DFT results

[HISS] YB6 (Pm-3m): mean density of states in a window of roughly ±0.4 eV centred on E_F = 0.104 states/eV per atom
[PBEsol+SOC] TcNiBr6 (P-31m) (remark: doubtful: the run may have ended in a false, metastable or unconverged electronic or spin state): largest single-site spin moment (m_max) = 1.261 μB
[PBEsol] beta-NbBiO4, silicon on the bismuth site (6-fold site), 1 out of 4: net spin magnetization integrated over the cell = 1 μB, largest single-site spin moment (m_max) = 0.147 μB
[LDA] MoTiSe3Te (P3m1), neutral tellurium-on-selenium antisite defect (site 3 of 3), 24-atom supercell: mean density of states in a window of roughly ±0.4 eV centred on E_F = 0.384 states/eV per atom
[r2SCAN] PdBaGe3 (I4mm): lattice parameter a = 4.581 Å, c-axis lattice parameter = 10.39 Å, density = 7.034 g/cm^3, average nearest-neighbor distance = 2.728 Å, closest atom–atom distance = 2.540 Å [observed: a = 4.551 Å (single crystal, single-crystal X-ray diffraction)]
[HSE06] As2O3, neutral O vacancy (site 1 of 3) in a sheet, 20-atom cell, O-rich: formation energy E_f = 2.97 eV
[r2SCAN] LaCa2Se3 (P-3m1), neutral interstitial selenium, 24-atom supercell: mean density of states in a window of roughly ±0.4 eV centred on E_F = 0.185 states/eV per atom
[r2SCAN] Ag3Cu (P4/nmm), Au substituting for Cu, 25% Au: mean density of states in a window of roughly ±0.4 eV centred on E_F = 0.263 states/eV per atom